Calculated properties

Formula, Symmetry, Case, Functional, Result, experimental value
rock-salt sodium fluoride, -, -, rev-vdW-DF2, atomic volume 12.5 A^3/atom, "volume 12.49 Å³/atom (341 K, diffraction)"
InGa2Al2As5(010) slab, "Cm, No. 8", 6.2 Å film, DFT (LDA), E_vac − E_VBM 5.23 eV, -